Computed values

Calculations on CuAsN₂ (space group Fdd2) (I-42d order) with HSE06 yield an onset of strong absorption (10 per μm) of 2.847 eV, a reflectance at 589 nm of 24.31 %, a refractive index at 589 nm of 2.906, an extinction coefficient at 589 nm of 0.319, a refractive index at 193 nm of 2.123 and an extinction coefficient at 193 nm of 1.041.

With r2SCAN, we obtain for LiCr₂IO₆ (space group R3) an energy of formation of -1.63 eV/atom.

Calculations on PbCuO₂ (space group Cmmm) with r2SCAN yield a lowest optical phonon at the zone centre (negative if imaginary) of -74.35 cm⁻¹.

Calculations on GeI2 (space group P63mc) (on the lattice of GeAt2) with EV93 yield a mean electron mass of 0.37 m_e.

With LDA, we obtain for PdNiSi (space group P4/nmm) an energy of formation of -0.74 eV/atom.

With PET-OMat-S (machine-learned potential), we obtain for Zn₃Sn₂Se₅ (space group I4/mmm) a lowest optical phonon at the zone centre (negative if imaginary) of -93.56 cm⁻¹.

Calculations on SmFe₂C₂ (space group I4/mmm) (+3% biaxial strain in the (100) plane) with optB86b-vdW+U+SOC yield a net moment of 1.15 μB/atom.

With r2SCAN+SOC, we obtain for Pd₉AgBi₂ (space group P4/mmm) a density of states within about 0.4 eV of the Fermi level of 0.617 states/eV per atom.

Calculations on Si₇C (space group Pm) (at 10 GPa) with v2-sregTM yield a density of states within about 0.2 eV of the Fermi level of 0.088 states/eV per atom.

With r2SCAN-L, we obtain for GaAl₂S₃ (space group C2/m) a hole mass (harmonic mean over directions) of 1.664 m_e.

In experiments on NbAs2 (C2/m), the volume is 18.01 Å³/atom (295 K, diffraction). Calculations on NbAs₂ (niobium diarsenide) (space group C2/m) with SevenNet-l3i5+D3(BJ) (machine-learned potential) yield a volume of 17.8 Å³/atom.

Calculations on rock-salt scandium antimonide with PBEsol yield a density of states within about 0.2 eV of the Fermi level of 0.183 states/eV per atom and a mean Fermi velocity of 7.003 10⁵ m/s.

With PET-MAD-S 1.6+D3(BJ) (machine-learned potential), we obtain for Cd₂Mg₃S₃Se₂ (space group Imm2) (-1.6% biaxial strain in the (010) plane) an energy relative to the unstrained cell of 3.317 meV/atom and a mean in-plane stress, positive in tension of -1.342 GPa.

With MACE-MPA-0 (machine-learned potential), we obtain for Dy₂RePt₃Si₄ (space group P4̄m2) a shear modulus (Hill average) of 57.47 GPa, a Young's modulus (Hill average) of 154.1 GPa, an elastic constant C11 of 236.2 GPa, an elastic constant C12 of 111.5 GPa, an elastic constant C13 of 134.8 GPa and an elastic constant C33 of 220.3 GPa.

With WC, we obtain for TaO2 (space group Fm-3m) (remark: doubtful: it includes the strain energy of another functional's geometry) an energy relative to the rutile structure of 244.1 meV/atom.

With r2SCAN, we obtain for Al8As3Sb5 (space group R3m) (R3m order with 25% unlike pairs) a calculated band gap of 0.91 eV.